Calculated properties

MoP3S2 [P2/m, monoclinic] | r²SCAN+rVV10 | volume per atom: 20.2 Å³ per atom
O3Pb2Rb2 [P4_2/nnm, tetragonal] | r²SCAN+rVV10 | volume per atom: 23.7 Å³ per atom
Ca2Ir3Li [P6_3/mmc, hexagonal] | DFT-r2SCAN | volume per atom: 17.8 Å³ per atom
La5Pb3 [P6_3/mcm, hexagonal], NSP calculation | DFT-PBE | volume per atom: 35.6 Å³ per atom
CaEu2H6 [P-62m] | DFT-r2SCAN | volume per atom: 12.7 Å³ per atom
high-pressure rhombohedral potassium chlorate | DFT-r2SCAN | volume per atom: 16.2 Å³ per atom; vs measured: KClO3 (P21/m): volume 17.05 Å³/atom (diffraction)
ClCu3S [Pm-3m, cubic] | DFT-r2SCAN | volume per atom: 17.0 Å³ per atom
HgS6Ta3 [P-62m, hexagonal], NSP calculation | DFT-r2SCAN | volume per atom: 22.6 Å³ per atom
Ag2BaHg2S4 [Pccm, orthorhombic] | r²SCAN+rVV10 | volume per atom: 29.0 Å³ per atom
Ba2LaO6Ta [I4/m, tetragonal] | DFT-HSE06 | volume per atom: 16.1 Å³ per atom
ordered Na0.5Li0.5Cl [P4_12_12, tetragonal] | DFT-r2SCAN | volume per atom: 19.6 Å³ per atom
In5IrYb [P4/mmm, tetragonal] | DFT-r2SCAN | volume per atom: 22.9 Å³ per atom; vs measured: volume 22.57 Å³/atom (diffraction)
RhSc2Si2 [C2/m, monoclinic] | DFT-r2SCAN | volume per atom: 17.0 Å³ per atom
Bi3Ca2Cs3Sr [Pmmn, orthorhombic] | DFT-PBE | volume per atom: 48.1 Å³ per atom
AsSbSe3 [R3m, rhombohedral] | r²SCAN+rVV10 | volume per atom: 25.1 Å³ per atom
Ga2GdIr2 [P4/nmm, tetragonal] | DFT-r2SCAN | volume per atom: 18.1 Å³ per atom
cesium lead chloride [P2_1/m, monoclinic] | r²SCAN+rVV10 | volume per atom: 34.4 Å³ per atom; vs measured: CsPbCl3 (Pm-3m): volume 35.22 Å³/atom (diffraction)
InP2Rb3 [Ibam, orthorhombic] | DFT-r2SCAN | volume per atom: 34.7 Å³ per atom
Fe2N2O7Sr8 [C2/m, monoclinic] | r²SCAN+rVV10 | volume per atom: 15.9 Å³ per atom
InTe4Tl3 [I-42m, tetragonal] | DFT-r2SCAN | volume per atom: 34.3 Å³ per atom
YbWO4 [I41/amd] | DFT-PBE | volume per atom: 15.3 Å³ per atom
Fe2Li2OSe3 [Pc, monoclinic] | DFT-r2SCAN | volume per atom: 19.5 Å³ per atom
Ac2MnO6Pd [C2/m, monoclinic] | r²SCAN+U | volume per atom: 13.1 Å³ per atom
H5MgRb3 [I4/mcm, tetragonal] | DFT-r2SCAN | volume per atom: 21.2 Å³ per atom; vs measured: H5MgRb3 (P4/ncc): volume 22.23 Å³/atom (diffraction)